When YGaAl2N4 [P-42m] (+5.4% shear strain between [110] and [001]) is calculated with GGA-PBEsol, the avg. NN distance rNN is 1.960 angstrom, the minimum distance from Al to its nearest neighbors is 1.918 angstrom and the first-shell Al bond distance (max.) is 1.943 angstrom.

When In3Ga2P3As2 [Imm2, no. 44] is calculated with GGA-PBEsol, the lattice parameter along the a axis is 4.077 angstrom, the unit cell dimension b is 4.088 angstrom, the c is 29.04 angstrom, the density ρ is 4.988 g/cm³ and the avg. NN distance rNN is 2.474 angstrom.

When Ir3Ni2Ge2Si3 [Cmmm, no. 65] is calculated with PBE+D3(BJ), the cell volume per atom is 13.7 Å³ per atom.

When famatinite (Cu3SbS4) ((100) in-plane biaxial strain of -3%) is calculated with r²SCAN, the density of states N(E) averaged over approximately EF ± 0.2 eV is 0.135 states/eV per atom, the energy difference ΔE with respect to the unstrained lattice is 9.905 meV per atom and the mean biaxial stress (tension positive) is -2.688 GPa.

We ran r2SCAN+rVV10 on ZrWC [P42/mcm, no. 132] and found that its density of states N(E) averaged over approximately EF ± 0.4 eV is 0.441 states/eV per atom.

When HfWO5 [I4mm, no. 107] (under 3 GPa) is calculated with HSE06@PBE, the calculated Eg is 3.34 eV.

When MgMnTe2 [P-4m2, no. 115] (+2.4% [001] uniaxial strain) is calculated with LDA, the calculated Eg is 1.47 eV.

When CuGaI4 [P2/m, no. 10] (under 4.5 GPa) is calculated with r2SCAN+D3(BJ), the lattice parameter along the a axis is 6.256 angstrom, the unit cell dimension b is 3.886 angstrom, the c is 6.699 angstrom, the density ρ is 6.534 g/cm³, the avg. NN distance rNN is 2.738 angstrom and the minimum distance from Cu to its nearest neighbors is 2.748 angstrom.

When GeS2 [Ibam] (-1.2% biaxial strain in the (001) plane) is calculated with r2SCAN+D3(BJ), the lattice parameter along the a axis is 5.868 angstrom, the unit cell dimension b is 8.809 angstrom, the c is 5.857 angstrom, the density ρ is 3.000 g/cm³, the avg. NN distance rNN is 2.226 angstrom and the minimum distance from Ge to its nearest neighbors is 2.226 angstrom. Experimentally, unstrained GeS2 (orthorhombic, Fdd2) has a density of 2.94 g/cm³ (287 K).

We ran GGA-PBEsol on MgZnGe2O6 [R3, no. 146] (uniaxial [0001] strain of +1.6%, laterally clamped) and found that its energy difference ΔE with respect to the unstrained lattice is 1.887 meV per atom and its σ (uniaxial, tension positive) is 4.183 GPa.

We ran GGA-PBE on Hg6STe5 [Cm] (remark: doubtful) and found that its heat of formation is -0.13 eV per atom.

We ran PET-OMat-S (machine-learned potential) on Nb2TiTaO8 [Pmmm, no. 47] (remark: without LO-TO splitting) and found that its highest Γ-point phonon frequency is 724 cm^-1.

When Cs2SiP2 [Ibam, no. 72] is calculated with GGA-PBEsol, the cell volume per atom is 31.9 Å³ per atom. As measured, Cs2SiP2 (Ibam) has a volume of 32.66 Å³/atom (diffraction).

When t-Te (+1.2% [1-100] uniaxial strain) is calculated with LDA, the energy difference ΔE with respect to the unstrained lattice is 0.473 meV per atom and the σ (uniaxial, tension positive) is 0.391 GPa.

We ran rev-vdW-DF2 on Ge2SbGaTe5 [P3m1] (+2% biaxial strain in the (0001) plane) (remark: doubtful) and found that its density of states N(E) averaged over approximately EF ± 0.2 eV is 0.244 states/eV per atom.

When L12 MnPt3 [Pm-3m, no. 221] is calculated with GGA-PBEsol, the cell volume per atom is 14.5 Å³ per atom. When MnPt3 (Pm-3m) is measured, the volume is 14.80 Å³/atom (diffraction).

We ran GGA-PBEsol on CdSnSb2 [R3m, no. 160] (+0.75% [1-100] uniaxial strain) and found that its lattice parameter along the a axis is 4.644 angstrom, its c is 22.23 angstrom, its density ρ is 5.728 g/cm³, its avg. NN distance rNN is 2.783 angstrom, its minimum distance from Sb to its nearest neighbors is 2.733 angstrom and its first-shell Sb bond distance (max.) is 2.924 angstrom.

When MgZn3S4 [Pmm2, no. 25] ((001) plane strained biaxially by +3%, remaining dimensions unchanged) is calculated with HSE06@PBE, the calculated Eg^dir is 3.029 eV. As measured, Zn0.75Mg0.25S (alloy, P63mc) has a band gap of 3.95 eV (film, 300 K, optical transmission).

When WReSSe3 [P3m1] is calculated with PBE+D3(BJ), the heat of formation is -0.40 eV per atom.

When zinc-blende GaBi (uniaxial [110] strain of +1%, laterally clamped) is calculated with PW91, the density of states N(E) averaged over approximately EF ± 0.2 eV is 0.098 states/eV per atom.

When CdSnO2 [P4/nmm, no. 129] is calculated with LDA, the cell volume per atom is 15.5 Å³ per atom.

When Al2PAs [P-4m2, no. 115] is calculated with PET-MAD-S 1.6 (machine-learned potential), the cell volume per atom is 21.7 Å³ per atom.

When Li8HfO6 [R-3] (at 9 GPa) is calculated with GGA-PBEsol, the ΔV/V0 is -7.254 %.

When jadeite (NaAlSi2O6) [C2/c, no. 15] ((001) in-plane biaxial strain of -1.5%) is calculated with r²SCAN (remark: doubtful), the orientationally averaged effective hole mass (harmonic average) is 2.835 m₀.